Simulation summary

Q: What does PBE0 give for In4GaAlAs6 (Cm, No. 8)?
A: The calculated band gap is 1.35 eV.

Q: What does DFT (PBEsol) give for TiNb3Ga4 (Pmm2, No. 25) (+3% biaxial strain in (001), no Poisson relaxation)?
A: The calculated band gap is 0.00 eV.

Task: estimate the HSEsol result for YTaN2O (P21/c, No. 14).
Answer: calculated band gap 2.65 eV
Experiment gives YTaN2O (alloy, Pnma) a band gap of 2.1 eV (diffuse reflectance).

Task: estimate the HSE06 hybrid DFT result for Ruddlesden-Popper Ba2SnO4 (+2% uniaxial deformation along [110]).
Answer: calculated band gap 4.35 eV

Q: What does r2SCAN+D3(BJ) give for V2SnPt2Te10 (Cm)?
A: The calculated band gap is 0.00 eV.

Task: estimate the HSEsol result for PbZn2O3 (Immm, No. 71).
Answer: calculated band gap 2.70 eV

Q: What does HSE06 hybrid DFT give for CrAsS4 (C2/m) (started as C2/m (form 2))?
A: The calculated band gap is 0.00 eV.

Task: estimate the DFT (PBEsol) result for CsRb2Ag3As2 (R-3m, No. 166) (biaxially strained by -3% in the (0001) plane).
Answer: calculated band gap 0.94 eV